crystal; space group; case; experiment; theory; remark; result
As1 Cu3 Se4; P-43m, no. 215; -; -; TPSS; -; volume per atom 22.0 Å³ per atom
silver aluminum selenide; P-4m2, no. 115; -1.2% (001) biaxial strain; -; r2SCAN; -; strain perpendicular to the (001) plane 1.417 %
Pb2 S3 Se1 Sn2; Cm, no. 8; -; -; SevenNet-l3i5 (machine-learned potential); without LO-TO splitting; highest-frequency Γ mode without LO–TO splitting 216 1/cm
As1 Ga2 Sb1; Pmm2, no. 25; -; GaAs0.5Sb0.5 (alloy, F-43m): band gap 0.81 eV; r2SCAN; doubtful: the gap is so narrow that the bands may be crossed or inverted; calculated smallest valence-to-conduction band gap at the same k-point 0.130 eV
Hf2PtS4Se2; P3m1; -; -; HSE06+D3(BJ); -; calculated smallest valence-to-conduction band gap at the same k-point 1.982 eV
Zn3GaAl; P63mc; -; -; PET-OMat-S (machine-learned potential); -; softest optical mode frequency at q = 0 (negative if unstable) 15.53 1/cm
NbAuAl; Cmcm; -; -; PBEsol+DMFT; -; "max. long-lived d moment (PM state) 0.241 μB; largest instantaneous d-electron local moment 1.796 μB; quasiparticle mass enhancement factor m*/m_b 1.194"
Ba-Cu-Zn compound Ba2CuZn; R3m, no. 160; pressure: 1.5 GPa; -; r2SCAN+D3(BJ); -; "electronic DOS in a window of about ±0.2 eV centered on the Fermi energy 0.865 states/eV per atom; average electron speed at the Fermi level 3.820 10⁵ m/s"
BaPdSi2 (barium palladium silicide); R-3m, no. 166; -; -; PET-OMAD-S (machine-learned potential); -; "C44 45.64 GPa; polycrystalline Poisson's ratio ν (Hill average) 0.291; polycrystalline longitudinal sound velocity 4.460 km/s; polycrystalline transverse sound velocity 2.421 km/s; Debye temperature from elastic wave velocities 288.0 K"
Nb-W-Mo compound Nb2WMo; Cmm2, no. 35; -; -; HSE06; -; calculated band-gap energy 0.00 eV
Pd1 Se3 Te2; Pm, no. 6; -; -; PET-OMAD-S (machine-learned potential); -; formation enthalpy -0.18 eV atom⁻¹
Ti2NbAlC2 (titanium niobium aluminum carbide); P63mc, no. 186; -; -; PBEsol; -; formation enthalpy -0.79 eV atom⁻¹
CaSc2ZrO6; R3; -; -; r2SCAN; -; static dielectric constant κ 17.5
ferroelectric orthorhombic zirconia; -; -; "a = 5.26, b = 5.068, c = 5.077 Å (diffraction, on the paper's own axes); ZrO2 (monoclinic, P21/c): density 5.7 g/cm³"; r2SCAN; -; "unit-cell parameter a 5.287 angstrom; b 5.073 angstrom; c 5.098 angstrom; ρ_calc 5.986 g cm⁻³; mean nearest-neighbour (NN) spacing 2.068 angstrom; d_min(O–first shell) 2.038 angstrom"
Ga5AlAs4Sb2; Pmm2; on the lattice of Ga5AlP4Sb2; -; r2SCAN; -; calculated smallest valence-to-conduction band gap at the same k-point 0.783 eV
Ba-Sr-Cd compound Ba2SrCd2; P-3m1, no. 164; lattice parameters set to Ba2SrIn2 values; -; HISS+SOC; -; calculated band-gap energy 0.00 eV
Pd-Zn compound Pd3Zn; P-6m2, no. 187; lattice parameters set to Cu3Zn values; -; PBEsol; -; electrical resistivity at 300 K 3.3 μΩ-cm
K2Pd2PtTe4; C2/m; -; -; PBEsol; doubtful: the gap is so narrow that the bands may be inverted; electron effective mass m* 0.39 m0
RbLaSnBr6 (rubidium lanthanum tin bromide); P312, no. 149; +2% (11-20) biaxial strain; -; r2SCAN; -; "E(ε) − E(0) 0.981 meV/atom; average in-plane normal stress (+ tensile, − compressive) 0.191 GPa"
Al3 As1 In1 P3; P3m1, no. 156; lattice parameters set to InGa3P3As values; -; r2SCAN; -; "mean nearest-neighbour (NN) spacing 2.403 angstrom; average distance from the Al site to its 4 nearest neighbors 2.412 angstrom"
TiPtAl; P63/mmc; -1.2% uniaxial strain along [11-20]; -; r2SCAN; -; average strain perpendicular to the loading direction 0.405 %
Pb2SBr2; R-3m; -; -; HSE06; -; calculated smallest valence-to-conduction band gap at the same k-point 2.177 eV
Pt-In-Sn compound Pt2InSn; P4/mmm, no. 123; -; -; HSE06; -; "electronic DOS in a window of about ±0.2 eV centered on the Fermi energy 0.265 states/eV per atom; average electron speed at the Fermi level 9.944 10⁵ m/s"
Al2 Se4 Te1; I4/m, no. 87; -; -; DD-PBE0; -; calculated smallest valence-to-conduction band gap at the same k-point 2.521 eV
Pb1 Se1 Te4 Zn4; I4/mmm, no. 139; -; -; r2SCAN; -; softest optical mode frequency at q = 0 (negative if unstable) -59.22 1/cm
Ag2Al2STeSe2; C2; -; -; r2SCAN; -; "hole conductivity effective mass (directional harmonic mean) 0.443 m0; maximum zone-centre phonon frequency ω_max of the modelled cell 412.2 1/cm; excess enthalpy over a mechanical mixture of C2 Ag2Al2STe3 and C2 Ag2Al2SSe3 6.613 meV/atom"
SrZrPd2; P4/mmm; -; -; MN12-SX; -; calculated band-gap energy 0.00 eV
V-Fe-Cu compound VFe2Cu; I-4m2, no. 119; -; -; MACE-MPA-0 (machine-learned potential); -; formation enthalpy 0.04 eV atom⁻¹
BaSrMgB2S6; Cm; -; -; WC; -; electron effective mass m* 0.72 m0
Cu5InSb (copper indium antimonide); P4/mmm, no. 123; -; -; r2SCAN; -; calculated band-gap energy 0.00 eV
Cs2GaCl5 (cesium gallium chloride); I4mm, no. 107; -; -; BLYP; -; static dielectric constant κ 7.3
B1 Nb1 O4; F-43m, no. 216; -; B1 Nb1 O4 (I41/amd): volume 8.81 Å³/atom (diffraction); MACE-MPA-0 (machine-learned potential); -; volume per atom 18.6 Å³ per atom